We ran DFT-r2SCAN on Co6Si2B (space group P-62m, #189) and found that its average volume per atom is 10.0 Å3/atom.
When GaZr2MoN5 (space group P1, #1) is calculated with DFT-r2SCAN, the average volume per atom is 12.6 Å3/atom.
When CaNb2S6 (space group P1, #1) is calculated with DFT-r2SCAN, the average volume per atom is 21.8 Å3/atom.
We ran r2SCAN+U+rVV10 on CoSnNbO6 (space group P-31c, #163) and found that its average volume per atom is 10.5 Å3/atom.
When CaFeIn3O4 (space group Cm, #8) is calculated with DFT-r2SCAN, the average volume per atom is 14.1 Å3/atom.
When AlGe (space group P2/c, #13) is calculated with DFT-r2SCAN, the average volume per atom is 19.5 Å3/atom.
We ran DFT-r2SCAN on Hg15Ni13O28 (space group P-3, #147) and found that its average volume per atom is 13.0 Å3/atom.
When YV5Co3 (space group Pmma) is calculated with DFT-r2SCAN, the average volume per atom is 14.4 Å3/atom.
When Th2Mn3Co (space group P63/mmc, #194) is calculated with DFT-r2SCAN, the average volume per atom is 18.9 Å3/atom.
We ran r2SCAN+U on BiCrO3 (space group Ima2, #46) and found that its average volume per atom is 11.9 Å3/atom. Experiment gives BiCrO3 (C2/c) a volume of 11.79 Å³/atom (130 K, diffraction).
When MnRhAl2 (space group P4/mmm) is calculated with DFT-r2SCAN, the average volume per atom is 13.4 Å3/atom.
We ran DFT-r2SCAN on Ti2VFe3Ge3 (space group Pnma) and found that its average volume per atom is 14.0 Å3/atom.